Computed values

FeAlTiO5 in Cmc21 by HSE06 → calculated bandgap 3.68 eV
CdGaPS in R3m, no. 160 by HSE06 → calculated bandgap 2.13 eV
BeCdSi$_{2}$P$_{4}$ in I$\bar{4}$, no. 82 by r2SCAN → calculated bandgap 1.63 eV
NiAs-type cobalt monoarsenide by r2SCAN+rVV10 → calculated bandgap 0.00 eV [measured: CoAs (Pnma): band gap = 0 eV (metallic, no gap)]
potassium barium bismuth oxide KBaBiO$_{4}$ in I4mm, no. 107 by HSE06 → calculated bandgap 2.43 eV
chalcopyrite CdSiAs2 in I-42d by DD-r2SCANH with spin-orbit coupling → calculated bandgap 1.54 eV [measured: band gap = 1.55 eV]
AZTS in I$\bar{4}$2m, no. 121 by r2SCAN → calculated bandgap 0.67 eV
barium bismuth oxide Ba$_{3}$Bi$_{2}$O$_{8}$ in R$\bar{3}$m, no. 166 by HSE06 → calculated bandgap 2.93 eV
scheelite-type calcium molybdenum oxide in I4$_{1}$/a, no. 88 by HSE06 → calculated bandgap 4.88 eV [measured: band gap = 3.79 eV (tetragonal scheelite, powder, UV-vis diffuse reflectance)]
silver cadmium fluoride AgCd$_{2}$F$_{5}$ in P3m1, no. 156 by HSE06 → calculated bandgap 2.27 eV
KSnS3 in P-1 by HSE06 → calculated bandgap 2.30 eV
lithium magnesium aluminum fluoride LiMgAlF$_{6}$ in P321, no. 150 by HSE06 → calculated bandgap 10.47 eV
double perovskite barium manganese tungstate in Fm$\bar{3}$m, no. 225 by HSE06 → calculated bandgap 3.19 eV
MgPdBe4 in F-43m by r2SCAN → calculated bandgap 0.00 eV
zirconium molybdenum carbide Zr$_{4}$MoC$_{5}$ in R$\bar{3}$m, no. 166 by r2SCAN → calculated bandgap 0.00 eV
Sr$_{2}$CaAsN in Imma, no. 74 by HSE06 → calculated bandgap 1.11 eV